BeSiP2 (space group I-42d) | r²SCANh | theoretical band-gap energy: 1.93 eV
Lu2ZrO5 (space group Cmcm) | G0W0 with spin-orbit coupling | theoretical band-gap energy: 6.10 eV
Sr2InOsO6 (space group P2_1/c) | r²SCAN | theoretical band-gap energy: 1.34 eV
monazite-type bismuth orthophosphate (space group P2_1/c) | r²SCAN+rVV10 | theoretical band-gap energy: 4.44 eV; vs measured: band gap = 3.92 eV (powder, diffuse reflectance)
W3MnB4 (space group Pmm2) | r²SCAN | theoretical band-gap energy: 0.00 eV
HgZn4S5 (space group R3m) | HSE | theoretical band-gap energy: 1.96 eV
InSn2Br5 (space group I4/mcm) | r²SCAN+rVV10 | theoretical band-gap energy: 2.35 eV
Sc2TaC2 (space group P3m1) | r²SCAN | theoretical band-gap energy: 0.00 eV
Sc2Ti2O7 (space group C2/m) | DD-r²SCANH | theoretical band-gap energy: 6.38 eV
In3AlO6 (space group R-3) | DD-RSH-CAM with spin-orbit coupling | theoretical band-gap energy: 4.55 eV
Cu2CdSn3S8 (space group R-3m) | r²SCAN | theoretical band-gap energy: 0.85 eV
Bi4SeS2 (space group R-3m) | r²SCAN+D4 | theoretical band-gap energy: 0.00 eV